DFT results

Within CHGNet 0.3.0 (machine-learned potential), monoclinic HfWO$_4$ (Pc, no. 7) (under 4 GPa) is found to have a V/N of 11.7 A^3/atom. In the lab, unstrained ZrSiO4 (I41/amd) shows a volume of 10.95 Å³/atom (diffraction). cubic ZrSiO$_4$ (F$\bar{4}$3m, no. 216) (-1.5% equibiaxial strain in (110)) was studied in rigid-ion Morse (force field), where its V/N equals 24.1 A^3/atom. When AlSb (F-43m) is measured, the volume is 28.86 Å³/atom (diffraction). cubic AlSb (Pa$\bar{3}$, no. 205) was studied in PET-MAD-S 1.6 (machine-learned potential), where its V/N equals 27.0 A^3/atom. In the lab, unstrained LaAs (Fm-3m) shows a volume of 29.09 Å³/atom (diffraction). rock-salt LaAs (Fm-3m) (+1.5% biaxial strain in the (001) plane) was studied in vdW-DF-cx, where its V/N equals 29.8 A^3/atom.